Simulation summary

* Ga5Al3P3As5 in No. 156: PET-OMAD-S (machine-learned potential) VRH shear modulus G 38.29 GPa, modulus of elasticity (Hill average) 96.98 GPa, C11 125.0 GPa, C12 49.27 GPa, C13 31.44 GPa, C33 148.6 GPa
* LaLuO3 in No. 156: PW91 (remark: doubtful: it includes the strain energy of another functional's geometry) enthalpy of formation -3.38 eV/atom
* Co4C2AsCl in No. 187, at 8 GPa: r2SCAN density of states within about 0.2 eV of the Fermi energy 0.375 states/eV per atom
* TiSO5 in No. 62, at 1.5 GPa: optB88-vdW theoretical direct gap Eg,dir 2.181 eV
* CdZnSeTe in Pmm2, -2.4% biaxial strain in the (100) plane: BLYP+D3 (remark: without LO-TO splitting) highest-frequency Γ mode without LO–TO splitting 200 1/cm
* ScAl3B2N6 in No. 8: LDA (remark: doubtful) reciprocal of the direction-averaged inverse hole effective mass 1.058 m_0
* CuAu-ordered InGaSb2 in No. 115, -1.2% uniaxial strain along [100]: PBE strain energy 0.844 meV per atom, uniaxial tensile stress (negative in compression) -0.718 GPa
* Ge5C7 in No. 156, -1% biaxial strain in the (0001) plane: GFN1-xTB (tight binding) density of states within about 0.4 eV of the Fermi energy 0.180 states/eV per atom, strain energy 2.885 meV per atom, average in-plane stress (tensile positive) -4.190 GPa
* Al2CO in No. 187, at 3 GPa: PBE0@PBE theoretical band gap 3.73 eV
* Gd2Ta2O7Cl2 in No. 12: PBE+U cell volume per atom 14.7 A^3/atom
* PdCo2Si6 in No. 164, -1.5% biaxial strain in the (10-10) plane: PET-OMAD-S (machine-learned potential) strain energy 4.462 meV per atom, average in-plane stress (tensile positive) -3.398 GPa
* wurtzite LiCl, -2.4% biaxial strain in the (0001) plane: PBE cell volume per atom 20.4 A^3/atom [measured: unstrained LiCl (Fm-3m): volume = 17.00 Å³/atom (diffraction)]